Calculations on In3Ga3Sb5P in Cm with DFT (PBEsol) yield a speed of sound (longitudinal, polycrystalline) of 3.852 km s⁻¹, an isotropic aggregate VS of 2.129 km s⁻¹ and an elastic Debye temperature θD of 227.8 K.

With DFT (PBEsol), we obtain for rubidium nitride (RbN3) in R-3m a calculated minimum vertical band gap of 4.430 eV.

Calculations on MoPt2 in Immm (-1.5% uniaxial strain along [100]) with DFT (r2SCAN) yield an average volume per atom of 15.0 A^3/atom. Experimentally, unstrained MoPt2 (Immm) has a volume of 15.06 Å³/atom (diffraction).

With DFT (PBEsol), we obtain for cesium lithium antimonide (CsLi2Sb) in Pmmn an elastic Debye temperature θD of 178.2 K.

Calculations on NbAgCo4 intermetallic in F-43m with PET-OMat-S (machine-learned potential) yield an average volume per atom of 12.8 A^3/atom.

With hybrid DFT (HSE06), we obtain for Ba2ZnF6 in P-3m1 an E_form of -3.52 eV/atom.

Calculations on NbMo4Pt2Al intermetallic in P-4m2 with HISS yield an average volume per atom of 15.3 A^3/atom.

With PET-OMat-S (machine-learned potential), we obtain for Hf2TiCN2 in I4/mmm an average volume per atom of 11.3 A^3/atom.

With r2SCAN+rVV10, we obtain for B19 TiAu (+1.5% (001) biaxial strain) (remark: doubtful: the average over energy may be far from the value at the Fermi level itself, and can even change the other way) an electronic DOS in a window of about ±0.2 eV centered on the Fermi energy of 0.752 states/eV per atom.

Calculations on beryllium hydride (BeH2) in I-42d with QSGW yield a calculated Eg of 8.24 eV.

Calculations on Ge3Pb3C2 in R3m with HSE03 yield a calculated Eg of 0.00 eV.

With DFT (PBEsol), we obtain for CaMg3As2N6 in P1 a static dielectric constant ε0 of 9.9.

Calculations on AlBP2 in Pmn21 with PBE0 yield a calculated Eg of 1.98 eV.

Calculations on Hf2V2CN3 in P4/mmm with DFT (PBEsol) yield a second-order elastic constant C13 of 106.8 GPa, a second-order elastic constant C33 of 525.0 GPa, a second-order elastic constant C44 of 140.6 GPa, a νH of 0.231, a speed of sound (longitudinal, polycrystalline) of 7.046 km s⁻¹ and an isotropic aggregate VS of 4.168 km s⁻¹.

Calculations on Bi2O2Te in I4/mmm with MACE-MPA-0 (machine-learned potential) yield an average volume per atom of 20.6 A^3/atom.

Calculations on zinc hafnium bismuth antimonide (Zn4Hf4BiSb3) in I4mm with hybrid DFT (HSE06) yield a calculated Eg of 0.00 eV.